| Compound | Space group | Case | Method | Remark | Result | measured |
|---|---|---|---|---|---|---|
| CsCl-type lithium fluoride | - | - | r2SCAN | - | calculated energy band gap 8.91 eV | LiF (NaCl structure, Fm-3m): band gap 13.6 eV |
| K2NiS2 | I4/mmm, no. 139 | - | r²SCAN+rVV10 | - | magnetization M 0.00 μB per atom | - |
| Sm2VRh3Si4 | C222, no. 21 | double counting: fixed, kelvin: 600 | PBEsol+DMFT at 600 K with a fixed double counting | 4f levels left out | magnetic-ion PDOS normalized to the total DOS at the poorer DMFT gap edge (0 when the gap is absent or determined by a wide band) 0.0 % | - |
| URu2In | Pa-3, no. 205 | - | PBE | - | magnetization M 0.17 μB per atom | - |
| PbF4 | I-42m | - | r2SCAN | - | magnetization M 0.00 μB per atom | - |
| CsFe2(PO4)2 | I-42m, no. 121 | - | r2SCAN | - | largest local moment 3.55 μ_B; saturation magnetisation μ_0M_s 0.00 T; lowest energy among non-FM spin configurations, referenced to FM -19 meV per magnetic atom | - |
| defect chalcopyrite zinc gallium selenide | I-4, no. 82 | - | rev-vdW-DF2 | - | ΔE_f -0.62 eV/atom | - |
| Ag2In2GeS6 | Cc, no. 9 | anion: S | r²SCAN+rVV10 | - | energy change on hydrolysis to give H2S 0.05 eV per H₂O | - |
| La3Y2Sb3As | P63/mcm, no. 193 | - | r2SCAN | - | largest local moment 0.50 μ_B; saturation magnetisation μ_0M_s 0.12 T; magnitude of the spin polarization at the Fermi level 18 %; lowest energy among non-FM spin configurations, referenced to FM 30 meV per magnetic atom | - |
| KNO3 | I4cm | - | PBE | - | calculated direct gap E_g^dir 3.46 eV | - |
| BaTa2WSe6 | P6322, no. 182 | - | r²SCAN+rVV10 | - | modulus of rigidity (G) 35 GPa; Young's modulus E 88 GPa | - |
| CuO (cupric oxide) | P42/mmc, no. 131 | - | PBE | - | volume 11.2 Å^3/atom | CuO (C2/c): volume 10.13 Å³/atom (diffraction) |
| Pd2CuGa6 | P-3m1, no. 164 | - | r2SCAN | - | bulk modulus 105 GPa | - |
| Ti3Pd3Si2As | P-62m, no. 189 | - | r2SCAN | - | bulk modulus 168 GPa | - |
| BeBP2 | I-42d, no. 122 | - | r2SCAN | - | magnetization M 0.00 μB per atom | - |
| Cs2MnTe3O12 | R-3m | - | r2SCAN | - | ΔE_f -1.47 eV/atom | - |